Simulation summary

At the r2SCAN level, tetragonal ZrVCu2Si4 [P4mm, no. 99] shows a computed band gap of 0.00 eV.
According to HSE06, Y2Pt3Pd3 [Pmmm] (+3% biaxial strain in the (001) plane) has a computed band gap of 0.00 eV.
At the SevenNet-0 (machine-learned potential) level, orthorhombic Rh5Ag [Cmmm, no. 65] shows a volume of 14.7 Å³ per atom.
According to EAM (force field), Pd8Al [I4/mmm] has a bulk modulus of 172 GPa.
At the N12 level, Cs2SeI6 [Fm-3m] shows a lowest optical phonon at the zone centre (negative if imaginary) of 22.86 cm⁻¹ and a birefringence (extraordinary less ordinary index) of 0.000.
According to PBEsol, tetragonal Ta5Nb3Mn4In4 [I4mm, no. 107] (at 7.5 GPa) has a density of states within about 0.4 eV of the Fermi level of 0.696 states/eV per atom.
According to LDA, tetragonal Al3PAs2 [I-4m2, no. 119] has a volume of 21.5 Å³ per atom.
At the PET-OMat-S (machine-learned potential) level, tetragonal Fe5Pt4Ni [P4/mmm, no. 123] (-1.5% uniaxial strain along [001]) shows a volume of 12.8 Å³ per atom.
According to r2SCAN+rVV10, hexagonal TaMo2Te6 [P-6m2, no. 187] has a density of states within about 0.2 eV of the Fermi level of 0.307 states/eV per atom.
According to rigid-ion Morse (force field), orthorhombic ordered Mg0.4Zn0.6O [Imm2, no. 44] has a shear modulus (Hill average) of 34.61 GPa, a Young's modulus (Hill average) of 95.86 GPa, a Poisson's ratio (Hill average) of 0.385, a longitudinal speed of sound in a polycrystal of 6.370 km/s, a transverse speed of sound in a polycrystal of 2.756 km/s and an elastic Debye temperature of 406.8 K.
At the PBEsol level, orthorhombic LaPdAl [Pnma, no. 62] shows a lowest optical phonon at the zone centre (negative if imaginary) of 51.10 cm⁻¹.
According to EAM (force field), hexagonal Fe2CoPd [P-6m2, no. 187] (remark: without LO-TO splitting) has a top optical phonon of 274 cm⁻¹.
According to r2SCAN+D3(BJ), C10H4Br2N4S4 [P21/c] (at 3 GPa) has a lowest optical phonon at the zone centre (negative if imaginary) of 41.35 cm⁻¹.
At the r2SCAN level, La4Sn3 [R-3] (on the lattice of La4Zn3) shows a density of states within about 0.4 eV of the Fermi level of 0.644 states/eV per atom, a shear modulus (Hill average) of 27.09 GPa, a Young's modulus (Hill average) of 73.49 GPa, an elastic constant C11 of 141.3 GPa, an elastic constant C12 of 64.26 GPa and an elastic constant C13 of 61.90 GPa.
At the r2SCAN level, tetragonal CaZnSb2 [I4/mmm, no. 139] shows an elastic constant C44 of 16.27 GPa, a Poisson's ratio (Hill average) of 0.266, a longitudinal speed of sound in a polycrystal of 3.712 km/s, a transverse speed of sound in a polycrystal of 2.095 km/s and an elastic Debye temperature of 234.7 K.
According to LDA, trigonal ZrSn2Se6 [P-31m, no. 162] (remark: doubtful: it includes the strain energy of another functional's geometry) has an energy of formation of -0.58 eV per atom.
At the PET-OMat-S (machine-learned potential) level, hexagonal ZrFe2Sb [P63/mmc, no. 194] (remark: not the ground state) shows a volume of 16.3 Å³ per atom.
According to HSE06, orthorhombic Sn4PbSi3 [Amm2, no. 38] has a density of states within about 0.2 eV of the Fermi level of 0.025 states/eV per atom.
At the HSEsol level, monoclinic C6H3Cl3 [C2/c, no. 15] (at 1 GPa) shows a mean electron mass of 3.22 electron masses.
At the optB88-vdW level, CSe2 [Cmce] (remark: doubtful: it relaxed to a cell whose proportions differ from the given one's by over 8%) shows an energy relative to the P42/mnm structure of -25.25 meV/atom.
According to PET-MAD-S 1.6 (machine-learned potential), orthorhombic Mg3P2O8 [Cmce, no. 64] (+2% biaxial strain in the (001) plane) has a volume of 10.1 Å³ per atom. In the lab, unstrained Mg3P2O8 (P21/c) shows a volume of 12.24 Å³/atom (296 K, diffraction).
According to r2SCAN, Rb2Ag2ZrSe4 [C222] (at 2 GPa) has a hole mass (harmonic mean over directions) of 0.938 m_e and a median energy of the optical transitions of 5.370 eV.
At the r2SCAN level, Mg4La4CdAg3In4 [P-43m] shows a bulk modulus of 56 GPa.
According to PBEsol, In4GaSb5 [R-3m] (at 3 GPa) has a volume of 25.4 Å³ per atom.